Calculated properties

compound; symmetry; system; theory; computed electronic band gap [eV]; experiment
monoclinic Al₅N₃As₂; C2, no. 5; -; DFT-LDA; 0.91; -
tetragonal CsRbPdH₄; I4̄m2, no. 119; -; HISS; 4.19; -
(100)-oriented tetragonal CsKPdH₄ surface; I4̄m2, no. 119; d_slab = 9.1 Å; HISS+SOC; 4.15; -
(100)-oriented tetragonal Nb₆WPd surface; I4/mmm, no. 139; d_slab = 4.6 Å; HSE; 0.00; -
(110)-oriented orthorhombic W₂PtPd₃ surface; Pmm2, no. 25; d_slab = 4.5 Å; GGA-PBEsol; 0.00; -
Mg3Ru2PtSn3; P-62m; (10-10) surface, 6.5 Å film; HSE; 0.00; -
CuAg3Hg2Si2S8; P1; -; r²SCAN; 0.75; -
tetragonal Ti₄Ru₅Ge; P4/mmm, no. 123; -; HSE; 0.00; -
rhombohedral Pt₂NiGe₄; R3̄m, no. 166; -; SOGGA; 0.00; -
Fe2CoNi3; Cmmm; -; DFT-LDA; 0.00; -
(010)-oriented monoclinic Ni₇In₃ surface; C2/m, no. 12; d_slab = 3.8 Å; HSE; 0.00; -
Heusler ScPd2Sn; Fm-3m; (110) surface, 11.5 Å film; HSE; 0.00; bulk ScPd2Sn (Fm-3m): band gap = 0 eV (a metal, no gap)
(112̄0)-oriented trigonal Sr₆Pt₂Au surface; P3̄1m, no. 162; d_slab = 3.7 Å; HISS; 0.00; -
CsBH4; F-43m; (001) surface, 7.2 Å film; DFT-LDA; 5.35; -
Zn2CdS3; Cmc21; (110) surface, 17.5 Å film; HSE06@PBE; 3.05; -
(112̄0)-oriented hexagonal KZnSb surface; P6̄m2, no. 187; d_slab = 9.0 Å; HSEsol; 1.38; -